With DFT (LDA), we obtain for Ti4Mo3 [Cm] (at 5 GPa) an electronic DOS in a window of about ±0.2 eV centered on the Fermi energy of 1.164 states/eV per atom.
With DD-PBE0, we obtain for monoclinic CuKMgO2 [P2/c] a theoretical energy gap of 3.75 eV.
With DFT-r2SCAN, we obtain for orthorhombic Cd3Se3TeZn [Pmm2] a GH of 17.63 GPa, an isotropic Young's modulus in the Voigt–Reuss–Hill (VRH) scheme of 47.48 GPa, a polycrystalline Poisson's ratio ν (Hill average) of 0.347, a vL (polycrystal) of 3.674 km/s and a transverse elastic wave velocity in the polycrystal of 1.779 km/s.
With DFT-r2SCAN, we obtain for rhombohedral FSiSr [R-3m] a hole effective mass (harmonic mean over directions) of 1.060 m_e, a GH of 41.79 GPa, an isotropic Young's modulus in the Voigt–Reuss–Hill (VRH) scheme of 103.4 GPa, a polycrystalline Poisson's ratio ν (Hill average) of 0.237 and a vL (polycrystal) of 5.716 km/s.
With DFT-HSE06, we obtain for Pb2FeTaO6 [Pmm2] (+1% uniaxial strain along [001]) (remark: not the ground state) a theoretical energy gap of 2.24 eV.
With DFT-r2SCAN, we obtain for rhombohedral KO3Ru [R-3] ((0001)-plane biaxial strain: +4.5%) an average volume per atom of 15.3 Å^3/atom.
With SevenNet-0+D3(BJ) (machine-learned potential), we obtain for monoclinic AsFO [P2_1] (relaxed from P1) an average volume per atom of 16.9 Å^3/atom.
With DFT-HSE06, we obtain for cubic Cs2F6NaRh [Fm-3m] a theoretical energy gap of 4.44 eV.
Calculations on B2 TiAl [Pm-3m] with AM05 yield an average volume per atom of 15.7 Å^3/atom.
With SCAN+rVV10, we obtain for ZrTa4Mo [Amm2] (-1.5% biaxial strain in the (010) plane) an electronic DOS in a window of about ±0.2 eV centered on the Fermi energy of 1.303 states/eV per atom.
Calculations on Mg2Hg3Te5 [I-4m2] with DFT-r2SCAN yield an electron band mass of 0.07 m_e.
Calculations on monoclinic C28H22O2S4 [P2_1/c] (at 2 gigapascals) with HSE06+D3(BJ) yield an average volume per atom of 9.4 Å^3/atom. Measurements on C28H22O2S4 (P21/c) at ambient pressure find a volume of 10.96 Å³/atom (173 K, diffraction).
Calculations on monoclinic AlCu8 [C2/m] with DFT (LDA) (remark: doubtful) yield an electronic DOS in a window of about ±0.2 eV centered on the Fermi energy of 0.304 states/eV per atom.
Calculations on orthorhombic O3SiZn [Amm2] with SevenNet-0 (machine-learned potential) yield an E_form of -2.21 eV/atom. Measurements on O3SiZn (phase not stated) find a formation enthalpy of -1262 kJ/mol.
Calculations on monoclinic AgCuSe4SnZn [C2] (C2 atomic arrangement) with DFT-HSE06 yield a relative energy vs. I-4 ordering of -4.213 meV/atom.
Calculations on tetragonal Cd2P4PbSi [I-42m] with DFT-r2SCAN yield an E_form of -0.10 eV/atom.
Calculations on rhombohedral Si4Zr5 [R-3m] with DFT-r2SCAN yield an E_form of -0.63 eV/atom. Experiment gives Si4Zr5 (P41212) a formation enthalpy of -195.3 kcal/mol, or -0.941 eV/atom (298 K).
Calculations on cubic F3HLi4 [Pm-3m] (uniaxial strain ε = -0.75% along [111]) with TPSSh yield a theoretical min. direct gap of 8.370 eV.
With PET-OMAD-S+D3(BJ) (machine-learned potential), we obtain for rhombohedral Hg7Se5Te2 [R3m] ((0001)-plane biaxial strain: -1.5%) an average volume per atom of 29.0 Å^3/atom.
Calculations on Ru2Ir9Co [P4/mmm] with PET-OMat-S (machine-learned potential) yield an E_form of -0.02 eV/atom.
With DFT-r2SCAN, we obtain for rhombohedral F6HgMgNa2 [R3] (77% unlike-species pairs, R3 ordering) a relative energy taking the R3 atomic ordering with 100% unlike-species pairs as zero of -1.493 meV/atom.
Calculations on monoclinic BaO8V3 [C2/m] ((001)-plane biaxial strain: +2%) with PET-OMat-S (machine-learned potential) yield an average volume per atom of 16.4 Å^3/atom.
With r2SCAN+D3(BJ), we obtain for orthorhombic Te5Zr [Cmcm] (-3% biaxial strain in (001), no Poisson relaxation) a theoretical energy gap of 0.00 eV. As measured, unstrained Te5Zr (orthorhombic Cmcm) has a band gap of 0.01 eV (single crystal, 2 K, magneto-optical transmission).
With EAM (force field), we obtain for orthorhombic AgAlCuNi [Pmmm] ((001)-plane biaxial strain: +2%) (remark: doubtful: it relaxed to a cell whose proportions differ from the given one's by over 8%) an energy relative to the unstrained structure of 3.525 meV/atom and a mean in-plane stress σ∥ (positive = tensile) of 1.843 GPa.
With DFT-PBEsol, we obtain for cubic As4Sn3 [P-43m] (at 2 gigapascals) a hole effective mass (harmonic mean over directions) of 0.326 m_e.
With DFT-r2SCAN, we obtain for SrCa3Ir2Ag2N2 [Fmmm] a density of 6.934 g/cm³, a mean distance to the closest neighbouring atom of 2.419 Å, an a of 7.533 Å, a lattice parameter b of 10.21 Å, a unit-cell parameter c of 10.42 Å and an average Ir-site bond length (2 nearest neighbors) of 1.884 Å.
Calculations on orthorhombic GeO4Sn [Cmmm] ((100)-plane biaxial strain: -2.4%) with DFT-PBEsol yield an electron band mass of 0.22 m_e.
Calculations on wurtzite BeO (ε = -3.6% along [1-100], all other strain components zero) with DFT-PBEsol yield a hole effective mass (harmonic mean over directions) of 1.076 m_e, an energy relative to the unstrained structure of 13.16 meV/atom and a uniaxial stress (+ tensile, − compressive) of -16.85 GPa.
With DFT-PBEsol, we obtain for Ruddlesden–Popper Li2Nb2O7Sr [I4/mmm] ((001)-plane biaxial strain: -1%) an average volume per atom of 11.6 Å^3/atom. In experiments on unstrained Li2Nb2O7Sr (I4/mmm), the volume is 11.76 Å³/atom (diffraction).
Calculations on tetragonal B4C2CoIr3La2 [P4_2/mcm] with DFT-r2SCAN yield a density of 10.63 g/cm³, a mean distance to the closest neighbouring atom of 1.941 Å, an a of 5.419 Å and a unit-cell parameter c of 10.44 Å.
Calculations on monoclinic Ba2O5Y2 [C2/m] with DFT-HSE06 yield an E_onset (α = 10 μm⁻¹) of 5.651 eV, a reflectance at 589 nm of 10.36 %, a 589 nm refractive index of 1.949, a k at 589 nm of 0.000, a 193 nm refractive index of 2.525 and a k at 193 nm of 0.322.
With DFT-PBEsol, we obtain for tetragonal Ag3K2LiO8V2 [P-4] an electron band mass of 0.87 m_e.